DFT results

TiTaMn, (110)-oriented slab, roughly 11 Å in thickness, outermost Mn sites occupied by Fe
functional: HSE06
calculated Eg: 0.00 eV

Cu2SiTe3 [Imm2], (100) surface, 6.3 Å film
functional: PBEsol
vacuum work function: 5.07 eV

fluorite-type CoSi2 [Fm-3m], Sb_Co defect, 1-in-8 replacement
functional: PBEsol
substitution energy: 4.25 eV

ordered Cd0.6Zn0.4S0.6Te0.4(100) slab [I-4m2], 4.2 Å thin film
functional: r2SCAN
VBM depth below vacuum: 5.34 eV

β-TeO3(10-10) slab, 7.2 Å thin film
functional: MS0
calculated Eg: 1.35 eV
lab value: bulk TeO3 (VF3-type rhombohedral (phase I, beta-TeO3), R-3c): band gap = 3.25 eV (powder)

IrAuSn4 [P4/mmm], (101) surface, 3.8 Å film
functional: PET-OMat-S (machine-learned potential)
surface formation energy: 0.54 J m-2

LaCuO3 [Ama2], Zr_La defect, 1-in-8 replacement
functional: PBEsol
total spin magnetic moment of the cell: 0.997 μB
largest on-site spin moment: 0.126 μB

KCuH2(110) slab [C2/m], 12.5 Å thin film
functional: PBEsol
calculated Eg: 1.50 eV